rhombohedral GeSb$_2$S$_2$Te$_2$ in R3m was studied in rev-vdW-DF2, where its lattice parameter along the a axis equals 4.077 angstrom, its cell length c equals 38.79 angstrom, its crystallographic density D$_x$ equals 5.671 g cm⁻³, its average nearest-neighbor distance ⟨d$_{NN}$⟩ equals 2.820 angstrom and its avg. interlayer spacing equals 12.93 angstrom.

Within DFT-r2SCAN, sulfur on the chlorine site (S$_\text{Cl}$) in zinc-blende CuCl in F$\bar{4}$3m (sublattice concentration 1/16) is found to have a lattice parameter along the a axis of 5.355 angstrom, an average distance from the impurity site to the 4 nearest atoms of 2.154 angstrom and a per-atom volume change ΔV/V$_0$ of -0.150 %.

Within DFT-PBEsol, cubic Au in Im$\bar{3}$m is found to have a lattice parameter along the a axis of 3.239 angstrom, a crystallographic density D$_x$ of 19.25 g cm⁻³, an average nearest-neighbor distance ⟨d$_{NN}$⟩ of 2.805 angstrom and a minimum interatomic distance of 2.805 angstrom. When Au (Fm-3m) is measured, the density is 19.3 g/cm³ (pure).

Calcium on the potassium site (Ca$_\text{K}$) in orthorhombic KLaF$_4$ in Pmn2$_1$ (sublattice concentration 1/4) was studied in DFT-PBEsol, where its lattice parameter along the a axis equals 3.829 angstrom, its lattice parameter b equals 6.649 angstrom, its cell length c equals 7.370 angstrom, its average distance from the impurity site to the 5 nearest atoms equals 2.263 angstrom and its per-atom volume change ΔV/V$_0$ equals -2.672 %.

Within DFT-PBEsol, rhombohedral PbGeO$_3$ in R$\bar{3}$c is found to have a lattice parameter along the a axis of 5.433 angstrom and a cell length c of 13.31 angstrom.

Within DFT-PBE, monoclinic Zn$_2$Al$_5$ in C2/m (+1.5% in-plane biaxial strain, (001)-oriented (pseudocubic {311})) is found to have a lattice parameter along the a axis of 9.590 angstrom, a lattice parameter b of 2.925 angstrom and a cell length c of 8.298 angstrom.

monoclinic ordered In$_{0.25}$Ga$_{0.75}$Se in P2$_1$/m was studied in PBE+D3(BJ), where its lattice parameter along the a axis equals 6.655 angstrom, its lattice parameter b equals 3.830 angstrom and its cell length c equals 16.15 angstrom.

Within DFT-PBE, Sb substituting for Si (site 3 of 4) in SiO2 in P1 (1 in 8) is found to have a lattice parameter along the a axis of 4.979 angstrom, a lattice parameter b of 7.149 angstrom, a cell length c of 6.840 angstrom, an average distance from the impurity site to the 4 nearest atoms of 1.999 angstrom and a per-atom volume change ΔV/V$_0$ of 1.987 %.

Y2Sc3N5 in C2/m was studied in DFT (LDA), where its lattice parameter along the a axis equals 10.76 angstrom, its lattice parameter b equals 3.253 angstrom and its cell length c equals 7.980 angstrom.

Within DFT-r2SCAN, cubic VFeBi in F$\bar{4}$3m is found to have a lattice parameter along the a axis of 5.891 angstrom, a crystallographic density D$_x$ of 10.26 g cm⁻³, an average nearest-neighbor distance ⟨d$_{NN}$⟩ of 2.551 angstrom and an average distance from Bi to its 4 nearest neighbors of 2.551 angstrom.

Within DFT-PBEsol, As substituting for S in NaInS2 in R-3m (1 in 14) is found to have a lattice parameter along the a axis of 3.802 angstrom, a cell length c of 20.16 angstrom, an average distance from the impurity site to the 6 nearest atoms of 2.823 angstrom and a per-atom volume change ΔV/V$_0$ of 1.462 %.

Within PBE+D3(BJ), trigonal ordered PtSe$_{1.25}$Te$_{0.75}$ in P3m1 is found to have a lattice parameter along the a axis of 3.887 angstrom and a cell length c of 19.51 angstrom.

rhombohedral LiAuF$_6$ in R$\bar{3}$ was studied in DFT-PBEsol, where its lattice parameter along the a axis equals 5.014 angstrom, its cell length c equals 13.64 angstrom, its crystallographic density D$_x$ equals 5.330 g cm⁻³, its average nearest-neighbor distance ⟨d$_{NN}$⟩ equals 1.932 angstrom and its minimum interatomic distance equals 1.917 angstrom. In experiments on LiAuF6 (R-3), a = 4.995, c = 13.704 Å.

Within DFT-PBEsol, zinc on the nickel site (Zn$_\text{Ni}$) in orthorhombic CoNiSi$_2$ in Pmn2$_1$ (25% Zn-doped) is found to have a lattice parameter along the a axis of 3.325 angstrom, a lattice parameter b of 5.106 angstrom, a cell length c of 5.612 angstrom, an average distance from the impurity site to the 10 nearest atoms of 2.518 angstrom and a per-atom volume change ΔV/V$_0$ of 2.758 %.

monoclinic Pt$_5$AgCu$_3$Al$_3$ in P2/m was studied in DFT-PBEsol, where its lattice parameter along the a axis equals 5.573 angstrom, its lattice parameter b equals 3.563 angstrom, its cell length c equals 8.745 angstrom and its conventional unit-cell parameter β equals 107.4 °.

Within DFT-PBEsol, tetragonal SnSSe in I4$_1$md is found to have a lattice parameter along the a axis of 7.476 angstrom, a cell length c of 10.59 angstrom, a crystallographic density D$_x$ of 5.158 g cm⁻³, an average nearest-neighbor distance ⟨d$_{NN}$⟩ of 2.619 angstrom and a minimum interatomic distance of 2.584 angstrom.